Calculated properties

According to SCAN, Si₆CGe₅ (C222) has a calculated widest gap near the Fermi level of 0.303 eV and a calculated gap between filled and empty levels of 0.303 eV.
At the hybrid DFT (HSE06) level, rhombohedral KNbO3 (R3m) (remark: doubtful: two programs disagree under PBEsol) shows a calculated widest gap near the Fermi level of 3.816 eV and a calculated gap between filled and empty levels of 3.816 eV.
At the DFT-PBEsol level, the point defect Ge_{Cu} in 2H-CuAlO₂ (1 out of 8) shows a calculated widest gap near the Fermi level of 0.599 eV and a calculated gap between filled and empty levels of 0.000 eV.
At the hybrid DFT (HSE06) level, Ru substituting for Ge in chalcopyrite CdGeAs2 (I-42d) (10% Ru) shows a calculated widest gap near the Fermi level of 0.674 eV and a calculated gap between filled and empty levels of 0.674 eV. Measurements on undoped CdGeAs2 (I-42d) find a band gap of 0.57 eV.
At the hybrid DFT (HSE06) level, the point defect Pb_{Si} (site 4 of 5) in SnSi₇Ge₈ (Pmm2) (1 out of 14) shows a calculated widest gap near the Fermi level of 0.694 eV and a calculated gap between filled and empty levels of 0.694 eV.
According to DD-RSH-CAM, the point defect Au_{Mn} in CdMnBr₄ (R-3m) (1 out of 4) (remark: doubtful: the moment doesn't fit the electron count, so bands are partly filled on this k-mesh) has a calculated widest gap near the Fermi level of 2.737 eV, a calculated gap between filled and empty levels of 0.000 eV, a net spin moment of the cell of 15 μB and a largest spin moment on one atom of 4.683 μB.
According to hybrid DFT (HSE06), Pb₄S₃Se (P2/m) has a calculated widest gap near the Fermi level of 0.756 eV and a calculated gap between filled and empty levels of 0.756 eV.
According to DD-PBE0, the point defect As_{O} (4-fold site) in bridgmanite (MgSiO₃) (Pnma) (1 out of 24) (remark: doubtful) has a calculated widest gap near the Fermi level of 3.275 eV. Measurements on undoped MgSiO3 (enstatite, Pbca) find a band gap of 8.8 eV (300 K, normal-incidence specular reflectance).
According to RS-DDH, the point defect Se_{O} in eulytite (Bi₄Si₃O₁₂) (1 out of 24) has a calculated widest gap near the Fermi level of 5.114 eV and a calculated gap between filled and empty levels of 5.114 eV. Experimentally, undoped Bi4Si3O12 (I-43d) has an optical gap of 4.35 eV (single crystal, transmission cut-off wavelength).
According to hybrid DFT (HSE06), Y substituting for Ca in Ca2SiS4 (Fddd) (1 in 8) (remark: doubtful) has a calculated widest gap near the Fermi level of 3.215 eV, a net spin moment of the cell of 0.000 μB and a largest spin moment on one atom of 0.000 μB.
At the hybrid DFT (HSE06) level, the neutral point defect Alᵢ in Al₈PAs₅Sb₂ (Pm) (supercell size: 48 atoms) shows a calculated widest gap near the Fermi level of 0.965 eV and a calculated gap between filled and empty levels of 0.000 eV.
At the DFT-PBEsol level, the point defect Se_{Sn} in SrSnO₃ (Imma) (1 out of 6) shows a calculated widest gap near the Fermi level of 1.757 eV and a calculated gap between filled and empty levels of 1.757 eV. Measurements on SrSnO3 (Pnma) find an optical gap of 3.88 eV (298 K, direct allowed transition, undoped, UV-visible absorption).
At the DD-PBE0 level, α-cristobalite SiO₂ shows a calculated widest gap near the Fermi level of 10.43 eV and a calculated gap between filled and empty levels of 10.43 eV. Experiment gives SiO2 (phase not stated) a band gap of 9.0 eV (indirect).
At the r2SCAN0 level, Fe substituting for Ga in InGaZnO4 (R3m) (1 in 7) shows a calculated widest gap near the Fermi level of 4.075 eV, a calculated gap between filled and empty levels of 4.075 eV, a net spin moment of the cell of 5 μB and a largest spin moment on one atom of 4.154 μB. Measurements on undoped InGaZnO4 (R-3m) find a band gap of 3.27 eV (powder, optical gap).
According to hybrid DFT (HSE06), S substituting for N (3-fold site) in YMoN3 (Cmcm) (8.33% S) has a calculated widest gap near the Fermi level of 1.195 eV and a calculated gap between filled and empty levels of 0.000 eV.
According to DFT-PBEsol, the point defect H_{O} in rock-salt CaO (1 out of 27) has a calculated widest gap near the Fermi level of 3.598 eV and a calculated gap between filled and empty levels of 0.000 eV. Experiment gives undoped CaO (Fm-3m) a band gap of 6.9 eV (direct, from optical data).